revTPSS run on ilmenite FeTiO3 finished: spin magnetic moment of Fe = 3.40 Bohr magnetons; vs experiment: ordered moment = 4 μB (ilmenite, for Fe)
r²SCAN run on double perovskite Cs2NaFeCl6 finished: spin magnetic moment of Fe = 4.01 Bohr magnetons; vs experiment: ordered moment = 3.4 μB (for Fe, 1.5 K, neutron powder diffraction)
HSE06 run on Fe2Ge3 (P-4c2) finished: spin magnetic moment of Fe = 2.74 Bohr magnetons
r²SCAN run on θ-Fe4Al13 (C2/m, No. 12) finished: spin magnetic moment of Fe = 0.97 Bohr magnetons